First-principles data

Q: What does r2SCAN+D4 give for the U-Ti compound UTi2 [R3m]?
A: The largest atomic magnetic moment is 1.22 μB, the spontaneous magnetization is 0.00 T, the abs((N_↑ − N_↓)/(N_↑ + N_↓)) at EF is 0.0 % and the energetic preference for ferromagnetism over the lowest-lying alternative ordering is -5 meV per magnetic atom.

Task: estimate the r2SCAN+U result for manganese metasilicate [Pbcn].
Answer: largest atomic magnetic moment 4.23 μB, spontaneous magnetization 0.00 T and energetic preference for ferromagnetism over the lowest-lying alternative ordering -9 meV per magnetic atom

Q: What does r²SCAN give for the Li-Co-Ga compound LiCoGa2 [Fm-3m] (remark: the magnetic order is undecided)?
A: The largest atomic magnetic moment is 0.50 μB, the spontaneous magnetization is 0.00 T, the abs((N_↑ − N_↓)/(N_↑ + N_↓)) at EF is 0.0 % and the energetic preference for ferromagnetism over the lowest-lying alternative ordering is -3 meV per magnetic atom.

Task: estimate the r2SCAN+rVV10 result for GdCr(NH2)6 [R-3].
Answer: largest atomic magnetic moment 6.91 μB, spontaneous magnetization 0.74 T and energetic preference for ferromagnetism over the lowest-lying alternative ordering 1 meV per magnetic atom

Task: estimate the r²SCAN result for the Gd-Sn compound Gd5Sn3 [P63/mcm].
Answer: largest atomic magnetic moment 7.39 μB, spontaneous magnetization 1.87 T, abs((N_↑ − N_↓)/(N_↑ + N_↓)) at EF 82 % and energetic preference for ferromagnetism over the lowest-lying alternative ordering 55 meV per magnetic atom

Q: What does PBEsol give for Zr2Fe3Ni9P7 (zirconium iron nickel phosphide) [P-6]?
A: The largest atomic magnetic moment is 1.64 μB, the spontaneous magnetization is 0.00 T, the abs((N_↑ − N_↓)/(N_↑ + N_↓)) at EF is 0.0 % and the energetic preference for ferromagnetism over the lowest-lying alternative ordering is -15 meV per magnetic atom.

Q: What does BEEF-vdW give for Cu2SiO4 [I41/a]?
A: The largest atomic magnetic moment is 0.53 μB, the spontaneous magnetization is 0.00 T and the energetic preference for ferromagnetism over the lowest-lying alternative ordering is -46 meV per magnetic atom.

When BiMnO3 (monoclinic perovskite, C2) is measured, the ordered moment is 3.2 μB (for Mn, 20 K, neutron powder diffraction). When BiMnO3 (monoclinic perovskite, C2/c) is measured, the saturation moment per atom is 0.72 μB.
Q: What does r2SCAN+rVV10 give for bismuth manganite [P4mm]?
A: The largest atomic magnetic moment is 3.31 μB, the spontaneous magnetization is 0.77 T, the abs((N_↑ − N_↓)/(N_↑ + N_↓)) at EF is 87 % and the energetic preference for ferromagnetism over the lowest-lying alternative ordering is 94 meV per magnetic atom.

Q: What does HSE06 give for CsMn4AsSe3 [Amm2]?
A: The largest atomic magnetic moment is 4.29 μB, the spontaneous magnetization is 0.00 T and the energetic preference for ferromagnetism over the lowest-lying alternative ordering is -279 meV per magnetic atom.

Q: What does r²SCAN give for AgCo3CrSe5 (silver cobalt chromium selenide) [R3m]?
A: The largest atomic magnetic moment is 2.93 μB, the spontaneous magnetization is 0.00 T and the energetic preference for ferromagnetism over the lowest-lying alternative ordering is -107 meV per magnetic atom.

Q: What does r²SCAN give for HfMnFe [Imma]?
A: The largest atomic magnetic moment is 2.55 μB, the spontaneous magnetization is 0.89 T, the abs((N_↑ − N_↓)/(N_↑ + N_↓)) at EF is 33 % and the energetic preference for ferromagnetism over the lowest-lying alternative ordering is 32 meV per magnetic atom.

Measurements on CoRh2O4 (Fd-3m) find an ordered moment of 3.11 μB (for Co, at 4 K, by neutron diffraction, on a powder).
Q: What does r²SCAN give for CoRh2O4 [Fd-3m]?
A: The largest atomic magnetic moment is 2.38 μB, the spontaneous magnetization is 0.00 T and the energetic preference for ferromagnetism over the lowest-lying alternative ordering is -10 meV per magnetic atom.